beta-K2SO4-type thallium(I) selenate
functional: PBE0
remark: it relaxed far from the starting structure
atomic volume: 20 Å3/atom
experimental value: volume 18.91 Å³/atom (diffraction)